Computed values

r2SCAN predicts that hexagonal PdPtZr₂Si₂ [P6̄m2, hexagonal] (remark: doubtful: it relaxed to a cell whose proportions differ from the given one's by over 8%) has a volume of 17 Å³ per atom.

MACE-MPA-0 (machine-learned potential) gives MgAl2SiO6 [R-3] a bulk modulus of 199 GPa.

LDA gives rhombohedral Sc₅N₄ [R3̄m, rhombohedral] a density of states within about 0.2 eV of the Fermi level of 0.279 states/eV per atom.

r²SCAN+rVV10 gives triclinic PbSn₇O₁₂ [P1, triclinic] a volume of 14 Å³ per atom.

r2SCAN predicts that orthorhombic GaAlPBi [Pmm2, orthorhombic] has a shear modulus (Hill average) of 35.95 GPa, a Young's modulus (Hill average) of 90.18 GPa, a Poisson's ratio (Hill average) of 0.254, a longitudinal speed of sound in a polycrystal of 4.473 km/s, a transverse speed of sound in a polycrystal of 2.567 km/s and an elastic Debye temperature of 288.0 K.

r2SCAN gives orthorhombic Ag₂Au₃Ni₃ [Fmm2, orthorhombic] (remark: doubtful) a bulk modulus of 148 GPa.

HSE06 gives trigonal ZrLu₂N₃ [P3̄m1, trigonal] a volume of 13 Å³ per atom.

r²SCAN-L predicts that tetragonal IrPdSrGe₂ [I4̄m2, tetragonal] has an energy of formation of -0.6 eV per atom.

PBEsol gives rhombohedral MoCa₃O₆ [R3, rhombohedral] (remark: without LO-TO splitting) a top optical phonon of 761 cm⁻¹.

PBEsol gives tetragonal PdSc₃C [I4/mcm, tetragonal] a volume of 17 Å³ per atom.

HSE06 predicts that monoclinic GaCdCuS₃ [Cm, monoclinic] (+1.5% biaxial strain in the (001) plane) has a calculated smallest direct gap of 1.382 eV, an energy relative to the unstrained cell of 2.756 meV/atom and a mean in-plane stress, positive in tension of 1.388 GPa.

r²SCAN-L gives cubic Ir₆MoV [Fm3̄m, cubic] (remark: doubtful: it includes the strain energy of another functional's geometry) an energy of formation of -0.4 eV per atom.

r²SCAN+D3(BJ) predicts that trigonal Sc₂H₂FBr₃ [P3m1, trigonal] has a hole mass (harmonic mean over directions) of 1.428 m_e.

PET-MAD-S 1.6 (machine-learned potential) predicts that tetragonal WBaS₄ [I4₁/a, tetragonal] has a volume of 29 Å³ per atom.

r2SCAN predicts that triclinic Zn₄SeS₃Cl₄ [P1, triclinic] has a mean electron mass of 0.58 electron masses.

DD-RSH-CAM gives tetragonal WSrS₄ [I4₁/a, tetragonal] a calculated smallest direct gap of 2.560 eV.

PBEsol predicts that triclinic SnIn₂Te₂S₃ [P1, triclinic] has a shear modulus (Hill average) of 6.91 GPa, a Young's modulus (Hill average) of 17.78 GPa, a highest zone-centre vibration of the computed cell of 355.0 cm⁻¹, a Poisson's ratio (Hill average) of 0.287, a longitudinal speed of sound in a polycrystal of 2.326 km/s and a transverse speed of sound in a polycrystal of 1.270 km/s.

r²SCAN+SOC predicts that monoclinic SnBa₂S₄ [P2₁/m, monoclinic] has a volume of 30 Å³ per atom. Experimentally, SnBa2S4 (Pna21) has a volume of 29.54 Å³/atom (diffraction).

r2SCAN predicts that cubic CaGeF₆ [Fm3̄m, cubic] (remark: doubtful: two programs disagree under PBEsol) has a volume of 16 Å³ per atom.

r2SCAN predicts that cubic HgBaRbSb [F4̄3m, cubic] has a calculated smallest direct gap of 1.423 eV.

PBEsol gives tetragonal CoLaP [I4₁md, tetragonal] (-1.6% biaxial strain in the (001) plane) a calculated band gap of 0.0 eV.

PBEsol predicts that monoclinic Al₃PtRu₂ [P2/m, monoclinic] has a density of states within about 0.4 eV of the Fermi level of 0.369 states/eV per atom.

HSE06 predicts that tetragonal Ga₆PAs₅ [P4̄m2, tetragonal] has a calculated band gap of 1.6 eV.

PBEsol predicts that P2Te5 [Fdd2] has a lattice constant a of 11.73 Å, a lattice constant b of 24.95 Å, a lattice constant c of 6.902 Å, a density of 4.604 g/cm³ and a mean distance to the nearest neighbour of 2.531 Å.

PBEsol gives cubic NiIrScMg [F4̄3m, cubic] a density of states within about 0.2 eV of the Fermi level of 0.366 states/eV per atom, a mean Fermi velocity of 4.088 10⁵ m/s, a shear modulus (Hill average) of 49.02 GPa, a Young's modulus (Hill average) of 131.5 GPa, an elastic constant C11 of 169.0 GPa and an elastic constant C12 of 122.2 GPa.

WC predicts that cubic GaAuHf [F4̄3m, cubic] has a mean electron mass of 0.35 electron masses.

PBEsol gives monoclinic ordered AuGaSe₁.₅Te₀.₅ [C2, monoclinic] (remark: without LO-TO splitting) a top optical phonon of 232 cm⁻¹.

r2SCAN predicts that rhombohedral Cd₇S₄Se₃ [R3m, rhombohedral] has a lowest optical phonon at the zone centre (negative if imaginary) of 20.16 cm⁻¹, a mean lattice thermal conductivity at 300 K of 5.636 W/(m K), a lattice thermal conductivity across the c axis at 300 K of 6.060 W/(m K), a lattice thermal conductivity along the c axis at 300 K of 4.789 W/(m K) and a mean lattice thermal conductivity at 300 K with a single isotope of each element of 5.792 W/(m K).

PET-OMAD-S+D3(BJ) (machine-learned potential) gives tetragonal TiAg₄Te₄ [I4̄2m, tetragonal] (remark: without LO-TO splitting) a top optical phonon of 252 cm⁻¹.

PBEsol gives zinc-blende aluminum monophosphide [F4̄3m, cubic] (+3.6% uniaxial strain along [111]) a volume of 21 Å³ per atom.

LDA gives rhombohedral SnPS₃ [R3̄, rhombohedral] (-3% uniaxial strain along [11-20]) (remark: doubtful: the cells may differ in a second way, such as a distortion that only some of them made, so their differences needn't come from the stated change) a volume of 23 Å³ per atom. In experiments on unstrained SnPS3 (P21/c), the volume is 22.66 Å³/atom (diffraction).

LDA predicts that KCoO2 [P4/nmm] (+1% biaxial strain in the (001) plane) (remark: not the ground state) has a largest spin moment on one atom of 2.828 μB.